First-principles data

Calculations on H4 Pb1 (space group I-43m) with rev-vdW-DF2 yield a theoretical direct band gap of 4.331 eV.

With GGA-PBEsol, we obtain for Ba2 In4 Ir1 Pd1 (space group Amm2) a formation energy of -0.49 eV per atom.

With HSE06, we obtain for Ca1 Cu1 Ge3 Pd2 Sr1 (space group P1) a DOS within ~0.4 eV of EF of 0.395 states/eV per atom.

With MN12-SX, we obtain for Ba2Y2O4IBr (space group P4mm) (on the lattice of Sr2Y2O4IBr) a theoretical bandgap energy of 3.71 eV.

Calculations on Fe3 Ni4 Pt1 (space group Pmmm) with GGA-PBEsol yield an average volume per atom of 11.4 A^3/atom.

Calculations on Mg2 S2 Se3 Zn3 (space group Imm2) (+2% (010) biaxial strain) with HSE06 yield an average volume per atom of 23.6 A^3/atom.

Experiment gives PuTe (Fm-3m) a volume of 29.09 Å³/atom (diffraction). With vdW-DF2, we obtain for B2 PuTe an average volume per atom of 31.7 A^3/atom.

Calculations on Cd2 Mg1 O4 Sn1 (space group Imm2) with HSE06 yield a theoretical direct band gap of 2.094 eV.

Calculations on Ga2Al10AsP7Sb4 (space group Cm) with r²SCAN yield a formation energy of -0.45 eV per atom.

With HSE06, we obtain for ScTiPbN (space group P-3m1) (P-3m1 order with 17% unlike pairs) (remark: doubtful: it includes the strain energy of another functional's geometry) an E − E(P-3m1 order, 0% unlike pairs) of 10.35 meV atom⁻¹.

With r²SCAN, we obtain for CoIrAgAl3 (space group I4/mmm) a density of 8.805 g/cm^3, a nearest-neighbor distance averaged over all atoms of 2.558 Å, an a of 4.040 Å and a mean distance d_avg of the 8 nearest atoms from the Ir site of 2.529 Å.

Calculations on Cl6 Cs1 K1 Na1 Y1 (space group F-43m) with r²SCAN yield a formation energy of -2.42 eV per atom.

Calculations on Co1 Mo5 Ti2 (space group Pmmm) with GGA-PBEsol yield a polycrystalline longitudinal sound velocity of 6.255 km/s, a transverse wave speed cT in a polycrystalline solid of 3.172 km/s and a Debye temperature derived from elastic moduli of 432.3 K.

With GGA-PBEsol, we obtain for Ga2 O8 Sb1 Ta1 (space group Cmmm) (under 12 GPa) a theoretical direct band gap of 1.905 eV.

Calculations on NpAlGa (space group P6/mmm) (+3.6% biaxial strain in the (0001) plane) with HSE06 yield a DOS within ~0.4 eV of EF of 0.442 states/eV per atom, a spin polarization ratio near the Fermi energy of 15.27 % and a maximum site-projected spin moment of 4.283 Bohr magnetons.

Calculations on Al5As2Sb3 (space group R-3m) with r²SCAN yield an average volume per atom of 21.3 A^3/atom.

Calculations on Ag3 Ba2 O6 Y1 (space group P4/mmm) (under 12 GPa) with GGA-PBEsol yield an average volume per atom of 14.9 A^3/atom.

Calculations on C6 Ti1 W3 Zr2 (space group P4mm) (+2% (100) biaxial strain) with GGA-PBEsol yield an average volume per atom of 11.2 A^3/atom.

With r²SCAN, we obtain for Co1 Sn1 Ta1 (space group P-62m) a density of 12.32 g/cm^3, a nearest-neighbor distance averaged over all atoms of 2.556 Å, an a of 6.690 Å, a unit-cell edge length c of 3.740 Å and a mean distance d_avg of the 11 nearest atoms from the Ta site of 2.874 Å.

Calculations on Nb7 Si1 (space group I4/mmm) with r²SCAN yield a R at 589 nm of 62.78 %, a n(589 nm) of 2.668, an extinction coefficient k at 589 nm of 3.901, a n(193 nm) of 1.160 and an extinction coefficient k at 193 nm of 2.948.

Calculations on Co2 Ge1 Nb2 Si1 (space group P-4m2) (-1.2% uniaxial strain parallel to [001]) with MS-PBEl yield a hole effective mass mh* harmonically averaged over directions of 0.587 m₀, an elastic strain energy of 2.097 meV atom⁻¹ and a longitudinal stress in uniaxial tension (+) or compression (−) of -3.690 GPa.

With rev-vdW-DF2, we obtain for Al2 Br1 Cl7 O2 Ta2 (space group P1) an average volume per atom of 22.7 A^3/atom.

With MS2, we obtain for Cd3 Mg1 S2 Te2 (space group Pmm2) (+0.8% (100) biaxial strain) a hole effective mass mh* harmonically averaged over directions of 0.324 m₀.

Calculations on La2CoGa8 (space group P4/mmm) with MS2 yield a DOS within ~0.4 eV of EF of 0.398 states/eV per atom.